Computed values

With GLLB-SC, we obtain for a nanosheet of Hf₃S₄Se₂ (No. 12) (1 ML) a calculated band gap of 1.64 eV. With HSE06@PBE, we obtain for a sheet of ZnSn3O4 a calculated band gap of 3.46 eV. Calculations on the (112̄0) copper aluminum ditelluride surface (No. 166) (5.9 Å slab) with PBEsol yield a calculated band gap of 0.00 eV. In experiments on bulk CuAlTe2 (I-42d), the band gap is 2.06 eV (approximate). With LDA, we obtain for monoclinic gallium(III) selenide a calculated band gap of 0.93 eV. In the lab, Ga2Se3 (Cc) shows a band gap of 1.98 eV (β, 300 K, indirect, optical absorption). Calculations on the (112̄0) ordered Mg₀.₅Zn₀.₅O surface (No. 166) (4.6 Å slab) with PBE+D3(BJ) yield a calculated band gap of 0.00 eV. When Mg0.5Zn0.5O (alloy, P63mc) is measured, the band gap is 4.5 eV (film). With HSE03, we obtain for a nanosheet of ZrSnS₄ (No. 10) (4-layer-thick film) a calculated band gap of 0.62 eV. Calculations on ordered AlP₀.₅Sb₀.₅ (No. 160) with HSE06 yield a calculated band gap of 1.11 eV. Calculations on the (112̄0) InGa₂As₂Bi surface (No. 156) (8.6 Å slab) with PBEsol yield a calculated band gap of 0.54 eV. Calculations on the (010) surface of In2GaAs2Sb (Imm2) (12.9 Å film) with r2SCAN yield a calculated band gap of 0.83 eV. Calculations on a nanosheet of Janus SnSSe (No. 156) (2-layer-thick film) with HSE06@PBE yield a calculated band gap of 1.45 eV. Measurements on SnSSe (alloy, P-3m1) find a band gap of 1.59 eV (nanostructure, diffuse reflectance). With HSE06@PBE, we obtain for the (112̄0) ordered Cd₀.₅Zn₀.₅S surface (No. 160) (7.9 Å slab) a calculated band gap of 3.04 eV. With HSE06@PBE, we obtain for Na₂TaNbO₆ (No. 5) a calculated band gap of 5.83 eV. Calculations on α-germanium monosulfide with HSE06@PBE yield a calculated band gap of 1.70 eV. Experimentally, GeS (Pnma) has a band gap of 1.77 eV (B16). Calculations on a thin film exposing the (010) face of ZrNi (around 10 angstroms thick, outermost zirconium swapped out for hafnium) with PBEsol yield a calculated band gap of 0.00 eV. Calculations on the (100) Sr₂TiSnO₆ surface (No. 87) (11.2 Å slab) with HSEsol yield a calculated band gap of 4.18 eV. With HSE06, we obtain for the (112̄0) ordered In₀.₅Sc₀.₅N surface (No. 156) (7.1 Å slab) a calculated band gap of 2.35 eV. With HSE06@PBE, we obtain for Al6P5As (Pmm2) a calculated band gap of 2.08 eV. With AM05, we obtain for Ca₃Ag₃AsP₂ (No. 189) a calculated band gap of 0.00 eV. Calculations on the (112̄0) HfSiC₂ surface (No. 156) (8.4 Å slab) with HSE06@PBE yield a calculated band gap of 1.98 eV. With HSE06+D3(BJ)-ATM, we obtain for the (112̄0) IGZO surface (No. 160) (5.0 Å slab) a calculated band gap of 2.56 eV. In the lab, bulk InGaZnO4 (R-3m) shows a band gap of 3.27 eV (powder, optical gap). Calculations on the (112̄0) hcp thallium surface (5.2 Å slab) with PBEsol yield a calculated band gap of 0.00 eV. When bulk Tl (P63/mmc) is measured, the band gap is 0 eV (a metal, no gap). Calculations on La₂LuScO₆ (No. 156) with HSE03 yield a calculated band gap of 4.97 eV. Calculations on the (010) aluminum tantalate surface (No. 60) (11.3 Å slab) with AM05 yield a calculated band gap of 3.23 eV. Calculations on BaSrAg₄O₄ (No. 119) with PBE+D3(BJ) yield a calculated band gap of 1.67 eV. Calculations on a thin film exposing the (001) face of barium orthostannate (around 13 angstroms thick, outermost barium swapped out for lead) with PBEsol yield a calculated band gap of 2.34 eV. With PBE, we obtain for the (0001) hcp lead surface (No. 194) (17.9 Å slab) a calculated band gap of 0.00 eV. Experiment gives bulk Pb (phase not stated) a band gap of 0 eV (a metal, no gap). Calculations on Si3Ge3N8 (Pm) with LDA yield a calculated band gap of 3.25 eV. Calculations on a nanosheet of aluminum phosphide with LDA yield a calculated band gap of 2.23 eV. With MS2, we obtain for InGaAlAs₃ (No. 156) a calculated band gap of 0.56 eV. With rev-vdW-DF2, we obtain for the (100) surface of SrAgSF (P4/nmm) (4.0 Å film) a calculated band gap of 1.15 eV. Calculations on the (11-20) surface of Mg2SSe (P3m1) (6.2 Å film) with HSE06@PBE yield a calculated band gap of 3.89 eV. With LDA, we obtain for a nanosheet of BO₂N (No. 25) (3-layer-thick film) a calculated band gap of 0.00 eV.